{"compound": "MgScIrNi", "space_group": "F-43m", "system": "(110) surface, 11.0 Å film", "method": "r2SCAN+rVV10", "work function Φ [eV]": 4.05}
{"compound": "Pd20Zn3Cd", "space_group": "I4/mmm, no. 139", "method": "MACE-MPA-0 (machine-learned potential)", "formation enthalpy [eV atom⁻¹]": -0.19}
{"compound": "ZnSnAsSb", "space_group": "Cc", "system": "(010) surface, 8.6 Å film", "method": "DFT-PBEsol", "IP [eV]": 4.71}
{"compound": "V5Mo3", "space_group": "P4/mmm, no. 123", "method": "DFT-r2SCAN", "formation enthalpy [eV atom⁻¹]": -0.11}
{"compound": "ZrNb4VN6", "space_group": "R3", "system": "neutral Nb-on-Zr antisite, 48-atom cell", "method": "HISS", "average DOS within approximately ±0.4 eV of the Fermi level [states/eV per atom]": 0.220}
{"compound": "K5AuBi2", "space_group": "R-3m, no. 166", "method": "DFT-r2SCAN", "lattice parameter a [angstrom]": 6.029, "unit-cell parameter c [angstrom]": 29.40}
{"compound": "Ba3Sr5Ca2Zn2", "space_group": "Imm2, no. 44", "method": "rev-vdW-DF2", "remark": "doubtful: it includes the strain energy of another functional's geometry", "formation enthalpy [eV atom⁻¹]": -0.06}
{"compound": "ScGaN2", "space_group": "R-3m, no. 166", "system": "neutral antisite gallium on the scandium sublattice, 28-atom supercell", "method": "DFT-PBEsol", "calculated largest gap near EF [eV]": 1.668, "calculated occupied-unoccupied gap [eV]": 1.668}
{"compound": "CrIr", "space_group": "P-6m2", "system": "(11-20) surface, 6.6 Å film", "method": "r2SCAN+rVV10", "remark": "doubtful: the cells may be in different spin or electronic states, so their differences needn't come from the stated change", "average DOS within approximately ±0.2 eV of the Fermi level [states/eV per atom]": 0.993}
{"compound": "sillimanite (Al2SiO5)", "system": "vanadium incorporated on the silicon sublattice, sublattice concentration 1/4", "method": "HISS", "calculated occupied-unoccupied gap [eV]": 4.357, "cell spin magnetic moment [μ_B]": 1, "maximum local spin moment [μ_B]": 0.772}
{"compound": "HfTiSe4", "system": "two-dimensional crystal", "method": "DFT-HSE06", "lattice parameter a [angstrom]": 3.655, "lattice parameter b [angstrom]": 6.331, "average nearest-neighbor distance ⟨dNN⟩ [angstrom]": 2.581, "separation of the outermost nuclei along the surface normal [angstrom]": 3.103, "mean separation ⟨d⟩ between hafnium and its 6 closest neighbors [angstrom]": 2.646}
{"compound": "USb", "space_group": "Fm-3m", "system": "neutral Sb interstitial, 32-atom cell, Sb-rich", "method": "SevenNet-l3i5 (machine-learned potential)", "E_f [eV]": 2.66}
{"compound": "In3GaAl4Sb3As5", "space_group": "Pm, no. 6", "method": "DFT-r2SCAN", "effective mass of electrons [m0]": 0.08}
{"compound": "RbMgBO3", "space_group": "P213, no. 198", "system": "neutral rubidium-site vacancy, 24-atom supercell", "method": "DFT-r2SCAN", "reflectance R at λ = 589 nm [%]": 3.103, "589 nm refractive index": 1.426, "k at 589 nm": 0.032, "193 nm refractive index": 1.754, "k at 193 nm": 0.041}
{"compound": "Sc3Co2RhPt6", "space_group": "C2/m, no. 12", "method": "SOGGA11", "average DOS within approximately ±0.4 eV of the Fermi level [states/eV per atom]": 0.958, "spin polarization around the Fermi energy [%]": -40.93, "maximum local spin moment [μ_B]": 1.616, "mixing energy relative to ScRhPt2 and ScCoPt2 in the P4/mmm structure [meV per atom]": 1.986}
{"compound": "Ag2GeS3", "space_group": "Cmc21, no. 36", "system": "rhenium incorporated on the germanium sublattice, dopant: Re, 25%", "method": "DFT-r2SCAN", "calculated largest gap near EF [eV]": 0.298, "calculated occupied-unoccupied gap [eV]": 0.298, "expt.": "undoped Ag2GeS3 (Cmc21): band gap = 1.98 eV (optical absorption edge)"}
{"compound": "RhCo", "space_group": "I41/amd, no. 141", "method": "DFT-r2SCAN", "average DOS within approximately ±0.2 eV of the Fermi level [states/eV per atom]": 0.777, "avg. Fermi velocity vF [10⁵ m/s]": 3.623, "spin polarization around the Fermi energy [%]": -55.51, "maximum local spin moment [μ_B]": 2.190}
{"compound": "Zr3TiN4", "space_group": "P-1", "system": "C substituting for N (next to 1 Ti and 5 Zr), 1 in 16", "method": "DFT-PBEsol", "average DOS within approximately ±0.4 eV of the Fermi level [states/eV per atom]": 0.364}
{"compound": "In4TeS3", "space_group": "Pm", "method": "PBEsol+D3", "remark": "doubtful: it includes the strain energy of another functional's geometry", "formation enthalpy [eV atom⁻¹]": -0.54}
{"compound": "NaZnAsO4", "space_group": "I-4", "system": "(100) surface, 7.7 Å film", "method": "DFT-r2SCAN", "IP [eV]": 7.39}
{"compound": "MgAu2ZnAl(11-20) surface", "space_group": "P3m1, no. 156", "system": "8.9 Å slab", "method": "MVS", "work function Φ [eV]": 4.29}
{"compound": "RbEuS2(11-20) surface", "space_group": "R-3m, no. 166", "system": "4.1 Å slab", "method": "DFT-PBEsol", "net magnetization [Bohr magnetons per atom]": 1.50}
{"compound": "CaLa", "space_group": "P4/nmm, no. 129", "method": "MACE-MPA-0 (machine-learned potential)", "mean atomic volume [Å³/atom]": 39.7}
{"compound": "HfTe", "space_group": "P4/nmm", "system": "Mo substituting for Hf, 1 in 16", "method": "r2SCAN+D3(BJ)", "lattice parameter a [angstrom]": 3.690, "unit-cell parameter c [angstrom]": 7.346, "⟨d⟩ from the doped site to its 9 NNs [angstrom]": 2.960, "relative change in volume per atom [%]": 1.469}
{"compound": "BaNi2Ge", "space_group": "P63/mmc, no. 194", "system": "tin incorporated on the germanium sublattice, sublattice concentration 1/8", "method": "DFT-PBEsol", "average DOS within approximately ±0.4 eV of the Fermi level [states/eV per atom]": 0.718}
{"compound": "KCrS2", "space_group": "P-3m1, no. 164", "method": "DFT-HSE06", "lattice parameter a [angstrom]": 3.627, "unit-cell parameter c [angstrom]": 7.220, "ρ [g/cm3]": 3.133, "average nearest-neighbor distance ⟨dNN⟩ [angstrom]": 2.622, "shortest interatomic distance [angstrom]": 2.449}
{"compound": "Ba2CaRuO6(110) surface", "space_group": "Fm-3m, no. 225", "system": "5.9 Å slab", "method": "DFT-PBEsol", "remark": "not the ground state", "IP [eV]": 3.72}
{"compound": "Ni6AgS8", "space_group": "R-3, no. 148", "system": "chlorine incorporated on the sulfur sublattice (next to 1 Ag and 3 Ni), sublattice concentration 1/16", "method": "DFT-r2SCAN", "lattice parameter a [angstrom]": 9.006, "unit-cell parameter c [angstrom]": 10.34, "⟨d⟩ from the doped site to its 4 NNs [angstrom]": 2.436, "relative change in volume per atom [%]": 0.476}
{"compound": "CaMgLa2", "space_group": "P4/mmm, no. 123", "system": "strontium incorporated on the calcium sublattice, sublattice concentration 1/8", "method": "r2SCAN+SOC", "substitution energy E_sub [eV]": 0.22}
{"compound": "Bi8Te3", "space_group": "C2/m, no. 12", "system": "indium incorporated on the bismuth sublattice (site 4 of 4), sublattice concentration 1/24", "method": "DFT (LDA)", "remark": "doubtful: it includes the strain energy of another functional's geometry", "substitution energy E_sub [eV]": 0.64}
{"compound": "RhIn2(101) surface", "space_group": "I4/mcm, no. 140", "system": "8.6 Å slab", "method": "MACE-MPA-0 (machine-learned potential)", "remark": "doubtful: the cells may differ in a second way, such as a distortion that only some of them made, so their differences needn't come from the stated change", "surface energy per unit area [J/m²]": 0.78}
{"compound": "Ge2SeTe", "space_group": "Pmc21, no. 26", "method": "rev-vdW-DF2", "mean atomic volume [Å³/atom]": 26.1}